Simulation summary

When ordered Hf$_{0.5}$Zr$_{1.5}$NiGeSi (Cm) is calculated with PBEsol, the volume per atom is 15.9 Å^3/atom.
We ran HSE06 on Sr$_2$AlNbO$_6$ (strontium aluminum niobium oxide) (Fm$\bar{3}$m) and found that its volume per atom is 11.7 Å^3/atom.
We ran PET-MAD-S 1.6 (machine-learned potential) on Sr$_5$Ag intermetallic (P4/mmm) and found that its volume per atom is 46.4 Å^3/atom.
When MgMoF$_6$ (magnesium molybdenum fluoride) (P$\bar{3}$1c) (biaxially strained by +0.8% in the (0001) plane) is calculated with r²SCAN, the volume per atom is 12.8 Å^3/atom.
We ran GFN1-xTB (tight binding) on WSSe (P3m1) (biaxially strained by +1.5% in the (0001) plane) (remark: doubtful: it relaxed to a cell whose proportions differ from the given one's by over 8%) and found that its volume per atom is 18.1 Å^3/atom.
We ran optPBE-vdW on Sn2PtS6 (C2/m) (-1.5% biaxial strain in the (001) plane) and found that its volume per atom is 22.4 Å^3/atom.
When Ba$_2$In$_2$O$_5$ (barium indium oxide) (Ima2) (+2% axial strain in the [010] direction) is calculated with r²SCAN, the volume per atom is 17.2 Å^3/atom. Measurements on unstrained Ba2In2O5 (Ima2) find a volume of 16.97 Å³/atom (diffraction).
We ran r²SCAN on AgCu$_4$In$_3$ intermetallic (P3m1) and found that its volume per atom is 17.2 Å^3/atom.
When FeCo$_3$Pd$_4$Ni$_6$ intermetallic (Pm) is calculated with r²SCAN, the volume per atom is 12.2 Å^3/atom.
We ran PET-MAD-S 1.6 (machine-learned potential) on Mo3Al2C (P4132) (-1.5% biaxial strain in the (110) plane) and found that its volume per atom is 13.1 Å^3/atom.
We ran r²SCAN on Pb$_5$Si$_8$C (R3m) and found that its volume per atom is 23.0 Å^3/atom.
When B2 NbRu (Pm-3m) is calculated with BEEF-vdW, the volume per atom is 16.1 Å^3/atom. In the lab, it shows a volume of 16.14 Å³/atom (diffraction).
When Pb7Se3Te4 (R-3m) is calculated with GFN1-xTB (tight binding), the volume per atom is 28.2 Å^3/atom.
When Ni$_2$Ag$_2$Sn$_3$ intermetallic (Amm2) is calculated with PET-OMat-S (machine-learned potential), the volume per atom is 19.5 Å^3/atom.
When GaAl$_4$N$_2$P$_3$ (R3m) (biaxially strained by +1.6% in the (10$\bar{1}$0) plane) is calculated with BEEF-vdW, the volume per atom is 17.1 Å^3/atom.
When ScAgZrSe$_4$ (scandium silver zirconium selenide) (Imma) is calculated with PBEsol, the volume per atom is 24.4 Å^3/atom.